DFT results

1. NiCo<sub>3</sub>Si<sub>8</sub> in Cmmm, under biaxial strain of -1% in the (010) plane: PET-OMAD-S (machine-learned potential) mean atomic volume 12 A^3/atom
2. Ga2YBN4 in P3m1: rev-vdW-DF2 mean atomic volume 11 A^3/atom
3. Co3PtSi4 in R3, -1% uniaxial strain along [0001]: DFT-PBE mean atomic volume 12 A^3/atom
4. AcN in P6<sub>3</sub>mc, under biaxial strain of +0.75% in the (0001) plane: DFT-PBEsol mean atomic volume 24 A^3/atom
5. Ir2Al9 in P21/c, -2.4% uniaxial strain along [001]: DFT-PBE mean atomic volume 16 A^3/atom [observed: unstrained Ir2Al9 (P21/c): volume 16.23 Å³/atom (diffraction)]
6. Se in P3121: PBE+D3(BJ) mean atomic volume 24 A^3/atom [observed: volume 26.10 Å³/atom (diffraction)]
7. alpha-GeTe in R3m: DFT-PBEsol mean atomic volume 26 A^3/atom [observed: GeTe (Fm-3m): volume 27.16 Å³/atom (diffraction)]
8. Ga-I, -0.8% strain applied along the [010] axis: DFT-PBEsol mean atomic volume 19 A^3/atom [observed: unstrained Ga (Cmce): volume 19.47 Å³/atom (diffraction)]